{"compound": "hexagonal Re2W", "space_group": "P6/mmm, #191", "method": "PBE", "density [g/cm³]": 19.70, "energy above competing phases [meV/atom]": 301, "cohesive energy [eV/atom]": 7.73, "states at Fermi level [per eV per atom]": 1.07}
{"compound": "cubic AgCsF3", "space_group": "Pm-3m, #221", "method": "r2SCAN", "density [g/cm³]": 5.73, "energy above competing phases [meV/atom]": 10, "cohesive energy [eV/atom]": 3.31, "states at Fermi level [per eV per atom]": 0.29}
{"compound": "PbCdSe2", "space_group": "P3m1", "method": "a Pourbaix diagram (r2SCAN+rVV10, with tabulated energies of ions and oxides)", "largest driving force to decompose in water at pH 13 from −0.7 to 0.7 V [eV per atom]": 0.63}
{"compound": "orthorhombic Fe2AgOF5", "space_group": "Imm2, #44", "method": "r2SCAN+U fit to orders", "magnon bandwidth by the fit to orders [meV]": 80, "Curie-Weiss temperature by the fit to orders [K]": -869, "magnon speed by the fit to orders [km/s]": 28.2, "mean-field Néel temperature by the fit to orders [K]": 822}